DFT results

formula & symmetry & case & functional & remark & calculated bandgap [eV] & observed \\
\hline
tetragonal intermetallic Hf$_{4}$IrAu & P4/mmm & uniaxially strained by +2% along [001] & HSE06 & - & 0.00 & - \\
orthorhombic intermetallic IrAgIn$_{2}$ & Pmmm & fixed IrRhIn$_{2}$ cell & HSE06 & - & 0.00 & - \\
monoclinic O$_{6}$SSb$_{2}$ & C2/c & (010) plane strained biaxially by -0.75% & r²SCAN & - & 3.62 & - \\
cubic barium zirconium lead oxide (Ba$_{4}$Zr$_{3}$PbO$_{12}$) & Im$\bar{3}$m & uniaxially strained by +1.6% along [111] & PBEsol & - & 2.29 & - \\
orthorhombic O$_{4}$Si$_{3}$ & Pbam & - & HSE06 & doubtful & 0.21 & - \\
monoclinic intermetallic TiTa$_{4}$Mo & C2/m & - & HSE06 & - & 0.00 & - \\
NaSrAlH6 & F-43m & - & r2SCAN+D4 & - & 3.19 & - \\
In2Ga2S3Se & R3m & - & rVV10 & - & 0.39 & - \\
trigonal AlAsIn$_{2}$N$_{2}$ & P3m1 & fixed In$_{2}$AlN$_{2}$P cell & HSE06 & - & 0.00 & - \\
monoclinic manganese gold carbide (Mn$_{2}$AuC) & C2/m & - & r2SCAN+rVV10 & - & 0.00 & - \\
hexagonal silicon carbide (SiC) & P$\bar{6}$m2 & - & LDA & doubtful: the k-points may have missed a band edge, or a crossing of bands & 1.48 & SiC (hexagonal, P63mc): band gap = 3.0 eV (293 K) \\
CaMgTl2BrCl5 & P1 & at 3 GPa & HSE06 & - & 4.47 & - \\
pyrite-type N$_{2}$Si & - & (001) plane strained biaxially by -1.2% & LDA & - & 5.26 & - \\
monoclinic scandium(III) sulfide (Sc$_{2}$S$_{3}$) & C2/m & -2.25% strain along the [010] axis, no transverse cell relaxation & DD-r2SCANH & - & 2.20 & unstrained Sc2S3 (Fddd): band gap = 2.8 eV \\
rhombohedral titanium selenide (Ti$_{2}$Se$_{3}$) & R$\bar{3}$c & - & LDA & - & 0.00 & - \\
TiTaSi3C5 & P3m1 & - & v2-sregTM & - & 0.00 & - \\
NaMg2AlS4 & I-42m & - & HSE06 & - & 4.51 & - \\
tetragonal lithium copper gallium selenide (LiCuGa$_{2}$Se$_{4}$) & I$\bar{4}$2m & uniaxially strained by -0.5% along [100] & DSH & - & 2.16 & - \\
tetragonal ordered ZnS$_{0.2}$Se$_{0.8}$ & I$\bar{4}$ & - & HSE06 & - & 2.59 & ZnS0.2Se0.8 (P63mc): band gap = 2.84 eV (nanostructure, UV-vis absorption edge) \\
orthorhombic intermetallic Rh$_{5}$Sn & Cmmm & - & PBEsol+DMFT & - & 0.00 & - \\
tetragonal ordered Mg$_{0.5}$Hg$_{0.5}$S & I$\bar{4}$2d & - & AM05 & - & 1.46 & - \\
cubic titanium rhodium phosphide (TiRhP) & F$\bar{4}$3m & - & WC & - & 0.81 & - \\
rhombohedral AlB$_{2}$GaN$_{4}$ & R3m & at 20 GPa & PBEsol & - & 2.43 & - \\
reidite (zirconium silicate) & I4$_{1}$/a & (001) biaxial strain, ε$_{∥}$ = +2.4%, ε$_{⊥}$ = 0 & DD-PBE0 & - & 6.35 & unstrained ZrSiO4 (body-centred tetragonal, I41/amd): band gap = 6.5 eV (approximate) \\